Computed values

wurtzite aluminum nitride (P6_3mc) (+1% axial strain in the [0001] direction) was studied in r²SCAN, where its volume per atom equals 10.4 A^3/atom. In the lab, unstrained AlN (P63mc) shows a volume of 10.43 Å³/atom (diffraction).